[WC] Co3Pt2Pd5 (P4/mmm): D(E) averaged from about 0.2 eV below to about 0.2 eV above EF = 1.048 states/eV per atom, electron spin polarization in an energy window around EF = -50.66 %, maximum local spin moment = 2.047 μB
[GGA-PBEsol] CaNbVO6 (Cm), strained +4.5% in shear between [010] and [100]: calculated smallest direct gap = 2.571 eV
[PET-OMat-S (machine-learned potential)] PtPdV6Si4 (Pm), -2% [010] uniaxial strain: mean atomic volume = 13.6 Å3/atom
[HSE] Mg2SnSiN4 (I-42m), +1% [001] uniaxial strain: unit-cell edge length a = 4.484 Å, unit-cell edge length c = 9.575 Å, density = 4.337 g cm⁻³, ⟨dNN⟩ = 1.880 Å, smallest first-neighbour distance of nitrogen = 1.765 Å, maximum first-shell bond length around nitrogen = 1.765 Å
[rSCAN] Ta3Nb2CrC6 (P3m1): D(E) averaged from about 0.4 eV below to about 0.4 eV above EF = 0.307 states/eV per atom, electron spin polarization in an energy window around EF = -1.92 %, maximum local spin moment = 2.475 μB
[TM] HfTiSSe3 (Pm): D(E) averaged from about 0.2 eV below to about 0.2 eV above EF = 0.090 states/eV per atom
[DFT-LDA] Sn2SeTe (Pmn21): calculated smallest direct gap = 0.723 eV
[GGA-PBEsol] Fe2PtB2 (P4/mbm), cell parameters taken from Fe2NiB2: ⟨dNN⟩ = 1.955 Å, avg. NN distance at the Pt site (4 neighbors) = 2.134 Å
[PET-OMat-S (machine-learned potential)] Cr2ZnN (P63/mmc) (remark: doubtful: it relaxed to a cell whose proportions differ from the given one's by over 8%; without LO-TO splitting): ω_max(Γ) = 575 1/cm
[GGA-PBEsol] UNi4Al (F-43m), +3% biaxial strain in the (001) plane (remark: without LO-TO splitting): ω_max(Γ) = 366 1/cm
[HSE] InAl4As4Sb (I-4m2), biaxial ε∥ = +2.4%, (001) plane: mean atomic volume = 25.7 Å3/atom
[B1WC] lead sulfide (PbS) (Amm2): mean atomic volume = 28.7 Å3/atom [experiment: PbS (Fm-3m): volume = 25.86 Å³/atom (120 K, diffraction)]
[WC] Y8Au (P-62m): D(E) averaged from about 0.2 eV below to about 0.2 eV above EF = 1.170 states/eV per atom
[r²SCAN] Zr6GaSi (P-6m2): D(E) averaged from about 0.2 eV below to about 0.2 eV above EF = 0.571 states/eV per atom
[PET-MAD-S 1.6 (machine-learned potential)] LaAgIn5 (P4/mmm), -2.25% biaxial strain in the (001) plane, other dimensions held: energy relative to the unstrained structure = 8.715 meV/atom, mean in-plane stress σ∥ (positive = tensile) = -2.577 GPa
[GGA-PBEsol] Co2Pd7 (P-31m): magnetization M = 0.72 μB per atom
[optPBE-vdW] C5H16N2O10P2 (P-1), at 1 GPa (remark: doubtful: the cell isn't fully relaxed): calculated electronic band gap = 4.29 eV
[DFT-LDA] La3AsS (P2_1/m): D(E) averaged from about 0.2 eV below to about 0.2 eV above EF = 0.953 states/eV per atom
[HSE] Cs3RbK2P2 (P3m1): E_form = -0.19 eV/atom
[r²SCAN] Ga5Al2N5Sb2 (R3m): E_form = -0.49 eV/atom
[DFT-LDA] Mg3Cd2ZnTe6 (P-4m2): calculated electronic band gap = 1.24 eV
[AM05] Ta4NbMo (Amm2): D(E) averaged from about 0.2 eV below to about 0.2 eV above EF = 1.174 states/eV per atom
[SOGGA] Ti6ZnSn (P4/mmm), +0.75% biaxial strain in the (001) plane: D(E) averaged from about 0.2 eV below to about 0.2 eV above EF = 1.105 states/eV per atom
[r2SCAN+D3(BJ)] TaRe3S5Te3 (Pm): D(E) averaged from about 0.4 eV below to about 0.4 eV above EF = 0.252 states/eV per atom